First-principles data

crystal & symmetry & case & experiment & theory & volume [Å3/atom] \\
\hline
GaN & P63/mmc & - & GaN (P63mc): volume = 11.52 Å³/atom (diffraction) & rev-vdW-DF2 & 15.8 \\
α-Ga$_{2}$O$_{3}$ & - & - & Ga2O3 (C2/m): volume = 10.44 Å³/atom (273 K, diffraction) & DFT (PBEsol) & 9.7 \\
RbLiMgF4 & P4/mmm & at 4 GPa & - & DFT (PBEsol) & 13.6 \\
calcite CaCO$_{3}$ & R-3c & - & volume = 12.20 Å³/atom (diffraction) & DFT (PBEsol) & 12.2 \\